DFT results

Q: What does Stillinger-Weber (force field) give for ordered Cd0.75Hg0.25S0.25Te0.25Se0.5 (Cm, #8)?
A: The mean atomic volume is 28.5 Å³/atom.

Experimentally, the (110) surface of InP (F-43m) has an ionisation energy of 5.69 eV (zincblende, (110) face, 300 K, photoemission).
Q: What does DFT-PBE give for the (110) surface of zinc-blende InP (F-43m) (4.2 Å film)?
A: The ionisation energy is 5.40 eV.

Task: estimate the PET-OMAD-S (machine-learned potential) result for the β-tungsten diphosphide(010) surface (22.3 Å thick).
Answer: E_surf 1.46 J/m^2

Task: estimate the DFT-PBE result for the ClHLi2(11-20) surface (R-3m, #166) (8.3 Å thick).
Answer: electron affinity (EA) 1.81 eV

Q: What does PET-OMAD-S (machine-learned potential) give for ordered Sc0.6Al0.2Ga0.2N (Cmcm, #63)?
A: The bulk elastic modulus is 214 GPa.

Experiment gives CuCrS2 (R3m) an ordered moment of 2.37 μB (for Cr, by neutron diffraction).
Q: What does DFT (LDA) give for copper chromium disulfide (R3m, #160)?
A: The largest single-site spin moment (m_max) is 2.803 μ_B.

Q: What does DFT-PBEsol give for CIn2S (P3m1, #156) (remark: without LO-TO splitting)?
A: The highest optical phonon frequency at Γ is 535 cm⁻¹.

Task: estimate the DFT-PBE result for the (11-20) surface of Cu2PBr (R3m) (3.6 Å film).
Answer: DOS near E_F (about ±0.2 eV) 0.433 states/eV per atom

Task: estimate the PBE+D3(BJ) result for nitrogen incorporated on the oxygen sublattice (N_O) (3-fold site) in Au2O4SiZn (P-3m1, #164) (x_N = 6.25%) (remark: doubtful).
Answer: DOS near E_F (about ±0.4 eV) 0.422 states/eV per atom

In experiments on CdSe (P63mc), the volume is 28.05 Å³/atom (diffraction).
Q: What does PET-MAD-S 1.6 (machine-learned potential) give for sphalerite-type cadmium(II) selenide?
A: The mean atomic volume is 28.9 Å³/atom.

Q: What does DFT (LDA) give for a freestanding sheet of ordered In0.5Ga0.5Se (Cm, #8) (4L) (remark: doubtful)?
A: The electron affinity (EA) is 4.38 eV.

Task: estimate the DFT-PBEsol result for GaO6Sc3 (R3, #146).
Answer: formation energy -3.12 eV/atom